| compound | symmetry | case | theory | remark | top optical phonon [cm⁻¹] | experiment |
|---|---|---|---|---|---|---|
| NbWAl₆ intermetallic | P4/mmm | at 12 GPa | r2SCAN | without LO-TO splitting | 424 | - |
| wurtzite InN | P6₃mc | - | LAK | without LO-TO splitting | 565 | InN (F-43m): highest zone-centre phonon = 457 cm⁻¹ (film, Raman scattering) |
| zirconium titanium oxide ZrTi₃O₈ | Cmmm | - | LDA | without LO-TO splitting | 811 | - |
| Cd2SSe | P-4m2 | +3% biaxial strain in the (001) plane | PBEsol | without LO-TO splitting | 249 | - |
| zirconium telluride ZrTe₂ | - | two-dimensional (2D) nanosheet, -0.5% uniaxial strain along the shortest lattice vector | PBE | without LO-TO splitting | 211 | - |
| AuAgHg₂ intermetallic | Fm-3m | - | MACE-MPA-0 (machine-learned potential) | without LO-TO splitting | 94 | - |
| RbMg₂AsSe | I-4m2 | (001)-plane biaxial strain: -1% | PBEsol+D3 | without LO-TO splitting | 330 | - |
| Ge₃SSe₂ | P-3m1 | - | PET-MAD-S 1.6 (machine-learned potential) | without LO-TO splitting | 211 | - |